DFT results

cubic CsO4Cl in F-43m, cubic was studied in HSE06, where its computed band gap equals 7.35 eV.

TiTaCN in P31m was studied in LAK, where its density of states within about 0.4 eV of the Fermi energy equals 0.366 states/eV per atom.

Within HSE06, Mg3CdO4 in P4/nmm, tetragonal is found to have an average volume per atom of 10.5 Å^3/atom.

Within PBEsol+D3(BJ), BeZn4S3Se2 in R3m, rhombohedral is found to have an average volume per atom of 18.9 Å^3/atom.

VCr2 in I4/mmm, tetragonal was studied in LDA, where its E_f equals -0.11 eV/atom.

Within r2SCAN, BiSbS3 in P21/m, monoclinic is found to have a lowest zone-center optical phonon frequency (negative if imaginary) of -91.76 cm^-1.

TaZr2TiN4 in Cmmm, orthorhombic was studied in r2SCAN (remark: doubtful: the k-mesh, or the interpolation on it, may be too coarse), where its cell parameter a equals 6.319 Å, its lattice constant b equals 8.914 Å and its unit-cell parameter c equals 3.155 Å.

MgCd7SSe7 in P3m1, trigonal (under biaxial strain of -1.5% in the (0001) plane) was studied in mBEEF, where its strain energy Es equals 4.110 meV atom⁻¹ and its average of the two in-plane principal stresses (tension taken as positive) equals -1.337 GPa.

Within PBEsol, SrMgCu in P4/nmm, tetragonal is found to have a bulk resistivity at room temperature of 15.5 μΩ-cm.

Within MS1, Al6WO12 in R-3, rhombohedral (remark: doubtful) is found to have an average electron effective mass of 6.34 m_e.

Au3Pd in Fmmm, orthorhombic was studied in r2SCAN, where its density of states within about 0.4 eV of the Fermi energy equals 0.299 states/eV per atom and its maximum phonon frequency at Γ (simulation cell) equals 165.4 cm^-1.

Within MACE-MPA-0 (machine-learned potential), NaGaSiO4 in I-4, tetragonal is found to have an elastic constant C44 of 38.12 GPa, a VRH Poisson's ratio of 0.267, a vL (polycrystal) of 5.350 km s⁻¹, a polycrystalline transverse sound velocity of 3.015 km s⁻¹ and an elastic-constant Debye temperature TD of 412.2 K.

Within PET-OMat-S (machine-learned potential), Co2ZnGe2 in P-3m1, trigonal is found to have an E_f of -0.15 eV/atom.

Mg2ZrGeN4 in Pmn21, orthorhombic was studied in r2SCAN, where its ρ equals 4.336 g/cm3, its average distance from each atom to its closest neighbor equals 1.941 Å, its cell parameter a equals 6.745 Å, its lattice constant b equals 5.857 Å, its unit-cell parameter c equals 5.206 Å and its mean distance d_avg of the 4 nearest atoms from the Zr site equals 2.083 Å.

Cs3Bi3Te2SSe3 in Cm, monoclinic was studied in PBEsol, where its bulk modulus K equals 31 GPa.

Within SevenNet-l3i5 (machine-learned potential), Mg3ZnGe2O8 in R-3m, rhombohedral is found to have an E_f of -2.12 eV/atom.

Within r²SCAN-L, Al2AuZn3 in R-3m, rhombohedral is found to have a density of states within about 0.2 eV of the Fermi energy of 0.332 states/eV per atom.

Li2AlGaI8 in C2, monoclinic (uniaxially strained by -1.5% along [001]) was studied in HSE06, where its computed lowest direct bandgap equals 3.803 eV.

ScSb2 in I4/mcm, tetragonal was studied in PBEsol, where its density of states within about 0.2 eV of the Fermi energy equals 0.718 states/eV per atom, its polycrystalline shear modulus in the Voigt-Reuss-Hill approximation equals 19.82 GPa, its aggregate Young's modulus Y (VRH) equals 54.46 GPa, its elastic constant C11 equals 140.9 GPa, its elastic constant C12 equals 52.81 GPa and its elastic constant C13 equals 49.50 GPa.

Within r2SCAN, δ-AuSn (uniaxial [0001] strain of +1%, laterally clamped) is found to have an average distance from each atom to its closest neighbor of 2.851 Å, a minimum distance from Au to its nearest neighbors of 2.819 Å and a longest Au–neighbour distance in the first coordination sphere of 2.884 Å.

Within PET-MAD-S 1.6 (machine-learned potential), VTaP2 in Imm2, orthorhombic (remark: without LO-TO splitting) is found to have a top zone-centre optical mode of 395 cm^-1.

Within PBEsol+SOC, Co5Pd in P-3m1, trigonal (5 GPa) is found to have a density of states within about 0.2 eV of the Fermi energy of 1.121 states/eV per atom, a maximum spin magnetic moment on a single atom of 1.730 Bohr magnetons and a maximum absolute local orbital moment of 0.086 Bohr magnetons.

Within TM, platinum monoboride in P-3m1, trigonal is found to have an average volume per atom of 11.3 Å^3/atom. When PtB (P63/mmc) is measured, the volume is 9.91 Å³/atom (diffraction).

BeZn2S2Se in P3m1, trigonal was studied in WC, where its average electron effective mass equals 0.18 m_e.

VWGe2Si2 in P4mm, tetragonal was studied in r2SCAN, where its density of states within about 0.2 eV of the Fermi energy equals 0.311 states/eV per atom, its Drude plasma energy ħω_p averaged over directions equals 3.460 eV, its in-plane Drude plasma frequency equals 3.949 eV, its intraband plasma energy for polarisation parallel to the c axis equals 2.174 eV, its direction-averaged ρλ equals 20.09 10⁻¹⁶ Ω m² and its ab-plane ρ × λ equals 15.81 10⁻¹⁶ Ω m².

TaZrN2 in P-62m, hexagonal (in the unit cell of TaNbN2) was studied in HSE06, where its density of states within about 0.4 eV of the Fermi energy equals 0.380 states/eV per atom.

Ta2AgGa5 in P4/mmm, tetragonal was studied in r2SCAN, where its density of states within about 0.2 eV of the Fermi energy equals 0.441 states/eV per atom.

Within PBEsol+DMFT, B2 VRu in Pm-3m, cubic is found to have a largest screened d-shell local moment in the paramagnetic phase of 0.432 Bohr magnetons, a largest equal-time local magnetic moment of any d shell of 1.888 Bohr magnetons and a quasiparticle mass enhancement of 1.373.

ZrAuMg4 in P6/mmm, hexagonal was studied in r2SCAN (remark: without LO-TO splitting), where its top zone-centre optical mode equals 325 cm^-1.

Within r2SCAN, Ca3SiO in Imma is found to have an average volume per atom of 20.7 Å^3/atom. Experiment gives Ca3SiO (Pnma) a volume of 20.98 Å³/atom (diffraction).

Cu3Sn in I4/mmm, tetragonal was studied in LDA, where its average volume per atom equals 13.5 Å^3/atom. When Cu3Sn (Cmcm) is measured, the volume is 14.28 Å³/atom (293 K, diffraction).

Within PBEsol, GaAl4BAs6 in Cm, monoclinic is found to have an E_f of -0.25 eV/atom.